Simulation summary

- CrRh5 (C2/m), neutral Rh vacancy: r²SCAN change of the net moment by a vacancy 0.69 μB
- Ta<sub>63</sub>VN<sub>64</sub> (Fm-3m, no. 225): GGA-PBEsol magnetic moment 0.00 μB per atom
- Ba<sub>3</sub>Te<sub>4</sub>O<sub>11</sub> (P-1, no. 2): r2SCAN+rVV10 shear modulus 19 GPa, Young's modulus 50 GPa
- ZrSeS (P2<sub>1</sub>/m, no. 11): DD-r2SCANH with spin-orbit coupling computed band gap 1.32 eV; vs measured: ZrSeS (alloy, P-3m1): band gap = 1.32 eV (optical absorption)
- Y<sub>3</sub>Pd<sub>7</sub>As<sub>4</sub> (C2/m, no. 12): r²SCAN density 8.75 g/cm³, energy above competing phases -17 meV/atom, cohesive energy 4.74 eV/atom, states at Fermi level 0.52 per eV per atom
- TiTc<sub>2</sub>Sb (Fm-3m, no. 225): r2SCAN+rVV10 density 9.79 g/cm³, energy above competing phases -70 meV/atom, cohesive energy 5.68 eV/atom, states at Fermi level 0.50 per eV per atom
- HgGeS (P2<sub>1</sub>/m, no. 11): r2SCAN+rVV10 magnetic moment 0.00 μB per atom
- (001) ZrAgZn surface (P4/nmm, no. 129), slab: large: r²SCAN adsorption energy of F by r2SCAN -0.529 eV
- cubic CaSiO<sub>3</sub> perovskite, ion: O, by: vacancy, directions: 3: a search for hops corrected in HSE06 (with a learned potential, which alone relaxed some or all structures) (remark: here with no correction for the supercell's size) migration barrier for O by vacancies in all three directions, by HSE06 0.27 eV
- MgSiAsP (I2<sub>1</sub>2<sub>1</sub>2<sub>1</sub>, no. 24): a learned potential, on slabs that it relaxed and DFT didn't mean surface energy of the equilibrium shape, from slabs that a learned potential relaxed and DFT didn't 0.95 J/m², share of the equilibrium shape on its main form of face, from slabs that a learned potential relaxed and DFT didn't 36 %, flatness of the equilibrium shape, from slabs that a learned potential relaxed and DFT didn't 1.05, elongation of the equilibrium shape, from slabs that a learned potential relaxed and DFT didn't 1, sphericity of the equilibrium shape, from slabs that a learned potential relaxed and DFT didn't 0.919
- V5SiC2 (Immm): r²SCAN shear modulus 109 GPa, Young's modulus 284 GPa
- (100) Pd<sub>2</sub>Se surface (Pnma, no. 62): r2SCAN+rVV10 surface energy 0.83 J/m²
- KCu<sub>3</sub>Te<sub>2</sub> (C2/m, no. 12): r²SCAN magnetic moment 0.00 μB per atom
- Sc<sub>4</sub>HfN<sub>4</sub> (R-3m, no. 166): r2SCAN+rVV10, for its lowest face surface energy 1.63 J/m², work function 2.47 eV
- CaSi2B2O8 (Pnma), interstitial Fe: r2SCAN, against HSE06's band edges defect's donor level, below the conduction-band bottom 1.94 eV, defect's acceptor level, above the valence-band top 5.73 eV, defect's deepest level, from the nearer band edge 3.25 eV
- Hf3Ni2Si3 (Cmcm): DFT-LDA shear modulus 104 GPa, Young's modulus 263 GPa